## W2FeKO8 [P-3m1, no. 164]
PBE+U results
largest atomic spin magnetic moment: 4.370 Bohr magnetons

## NbTiN2 [Pmm2, no. 25], on the lattice of TiWN2
r²SCAN results
DOS near EF (about ±0.2 eV): 0.561 states/eV per atom
average electron speed at the Fermi level: 3.036 10⁵ m/s
arithmetic mean of the Voigt and Reuss shear moduli: 201.2 GPa
Hill Young's modulus EH: 506.8 GPa
isotropic Poisson ratio (VRH): 0.259
polycrystalline longitudinal sound velocity: 9.341 km/s

## Cr3SbF12 [Im-3m, no. 229]
PBE+U results
largest atomic spin magnetic moment: 2.930 Bohr magnetons

## C15 ZrV2 [Fd-3m]
SevenNet-l3i5 (machine-learned potential) results
average volume per atom: 16.6 Å³ per atom
experimental value: volume = 17.01 Å³/atom (diffraction)